Computed values

Formula & Space group & System & measured & Theory & Remark & Result \\
\hline
tungsten molybdenum carbide (WMoC) & P$\bar{3}$m1 & - & - & r²SCAN & - & ΔH$_f$ -0.05 eV per atom \\
ramsdellite TiO$_2$ & Pnma & - & TiO2 (rutile, P42/mnm): highest zone-centre phonon 826 cm⁻¹ (Raman) & GFN1-xTB (tight binding) & without LO-TO splitting & maximum zone-center phonon frequency (no LO-TO splitting) 741 1/cm \\
ScPbO$_2$Cl & I4mm & - & - & GGA-PBEsol & without LO-TO splitting & maximum zone-center phonon frequency (no LO-TO splitting) 510 1/cm \\
Ti$_3$S$_5$Te & P31m & - & - & rVV10 & without LO-TO splitting & maximum zone-center phonon frequency (no LO-TO splitting) 346 1/cm \\
Be2PdO4 & Cmmm & - & - & LDA & - & calculated energy band gap 1.76 eV \\
K$_3$AgC$_4$N$_4$ & R3c & - & - & PET-OMat-S (machine-learned potential) & - & ΔH$_f$ -0.24 eV per atom \\
lanthanum manganese aluminum carbide (LaMn$_2$Al$_2$C) & P4/mmm & - & - & HSE & doubtful & atomic volume 16.9 Å^3/atom \\
Ba2Ag5AsSe5S & Cm & - & - & BEEF-vdW & - & ΔH$_f$ -0.66 eV per atom \\
sodium rubidium thallium fluoride (NaRb$_2$TlF$_6$) & R$\bar{3}$ & - & - & LDA & - & atomic volume 16.0 Å^3/atom \\
gadolinium copper manganese germanide (GdCuMnGe$_2$) & I$\bar{4}$m2 & - & - & r²SCAN & - & atomic volume 17.6 Å^3/atom \\
Ca$_2$CdZnSe$_2$S$_2$ & C2 & - & - & HSE & - & lowest zone-center optical phonon frequency (negative if imaginary) 60.22 1/cm \\
OsGa & Pm-3m & - & - & HSE & - & atomic volume 13.7 Å^3/atom \\
Cd2HgTe3 & P3m1 & - & - & GGA-PBEsol & - & lowest zone-center optical phonon frequency (negative if imaginary) 21.90 1/cm; orientation-averaged phonon thermal conductivity at 300 K 2.284 W/(m K); in-plane (⊥ c) lattice thermal conductivity at 300 K 2.361 W/(m K); c-axis κ$_{lat}$ at 300 K 2.130 W/(m K); κ$_l$,avg (300 K, no isotope scattering) 2.303 W/(m K) \\
fcc Ca & Fm-3m & +3% uniaxial strain along [111] & unstrained Ca (Fm-3m): volume 43.34 Å³/atom (diffraction) & MEAM (force field) & - & atomic volume 44.1 Å^3/atom \\
Sr$_2$Zn$_2$Al intermetallic & Immm & - & - & HSE12s & without LO-TO splitting & maximum zone-center phonon frequency (no LO-TO splitting) 265 1/cm \\
HgI$_2$Cl & P1 & - & - & r²SCAN & - & m$_e$* 0.87 m_0 \\